Simulation summary

[DFT-HSE06] In2GaSb3 (Imm2), (010)-oriented surface, 6.8 Å film: electron affinity = 4.23 eV
[MACE-MPA-0 (machine-learned potential)] La2NiS4 (I4/mmm): shear modulus (Hill average) = 22.56 GPa, Young's modulus (Hill average) = 61.69 GPa, elastic constant C11 = 113.8 GPa, elastic constant C12 = 72.41 GPa, elastic constant C13 = 44.01 GPa, elastic constant C33 = 147.8 GPa
[PBE+D3(BJ)] TiCl4 (C2/c): energy of formation = -1.65 eV/atom
[DFT-PBE] Fe4Ni (Fmmm), (010)-oriented surface, 6.0 Å film: surface energy = 2.26 J/m2
[HSE06@PBE] BaNCSCl (P21/m): calculated band gap = 5.17 eV
[DFT-r2SCAN] ordered Mg0.2Zn0.8S (Imm2), (100)-oriented surface, 5.7 Å film: ionization energy = 6.27 eV
[DFT-r2SCAN] orthorhombic AgInS2, (010)-oriented surface, 8.2 Å film: calculated band gap = 1.65 eV; vs experimental value: bulk AgInS2 (Pna21): band gap = 2.01 eV (10 K, photoluminescence)
[HSE06@PBE] wurtzite CdS, (10-10)-oriented surface, 3.6 Å film: ionization energy = 6.47 eV; vs experimental value: CdS (P63mc): ionisation energy = 7.26 eV (photoemission)
[DFT-r2SCAN] GaAlNAs (P3m1), (11-20)-oriented surface, 3.6 Å film: ionization energy = 5.74 eV
[PET-OMat-S+D3(BJ) (machine-learned potential)] ordered W0.5Mo0.5Se1.5Te0.5 (Pmn21), 2D sheet, 1 layer: cleavage energy = 0.57 J/m2
[PET-OMat-S (machine-learned potential)] Ge7C (P-43m): volume = 20.5 Å³/atom
[PBE+D3(BJ)] Hf3SSe5 (Cm), 2D sheet, 2 layers: ionization energy = 5.51 eV
[DFT-PBEsol] Al2B3As5 (R3m), (11-20)-oriented surface, 7.2 Å film: calculated smallest direct gap = 0.837 eV
[DFT-PBEsol] Ru2PtNi (Pmmm): density of states within about 0.2 eV of the Fermi level = 1.425 states/eV per atom, mean Fermi velocity = 2.994 10⁵ m/s
[WC] SrCuSb (P63/mmc), neutral Cu interstitial, 24-atom cell, from the pure elements (remark: doubtful: it includes the strain energy of another functional's geometry): defect formation energy = 1.85 eV
[DFT-PBEsol] B3 AlP, V_{Al}[0], 32-atom cell: mean outward shift of the defect site's first shell of neighbours = -0.095 Å, largest shift of a host atom = 0.095 Å
[vdW-DF-C09] LiSbSe2, sheet, under +1% of biaxial strain in its plane: ionization energy = 4.81 eV
[PW91] Ti2GeSi3 (C2): density of states within about 0.4 eV of the Fermi level = 0.363 states/eV per atom
[AM05] La2Pt3AuSi4 (C2), neutral La vacancy (next to 2 Au, 8 Pt and 8 Si), 30-atom cell, from the pure elements (remark: doubtful: it includes the strain energy of another functional's geometry): defect formation energy = 5.15 eV
[DFT-PBEsol] ScTaO4 (Pc), N_{O} (site 1 of 4), 6.25% N: net spin moment of the cell = 0.998 μB, largest spin moment on one atom = 0.456 μB
[DFT-PBE] TiP2O7 (P21): volume = 13.6 Å³/atom
[DFT-r2SCAN] ordered Hf0.5Zr0.5Se2 (R-3m), (11-20)-oriented surface, 4.9 Å film: surface energy = -0.13 J/m2
[DFT-PBE] LaCuOS (P4/nmm), (100)-oriented surface, 6.0 Å film: electron affinity = 2.75 eV
[WC] NiCu4, film, in (001) orientation,, about 11 Å thick ({311} on the underlying cubic axes), with Ag for the outermost Cu: work function = 4.30 eV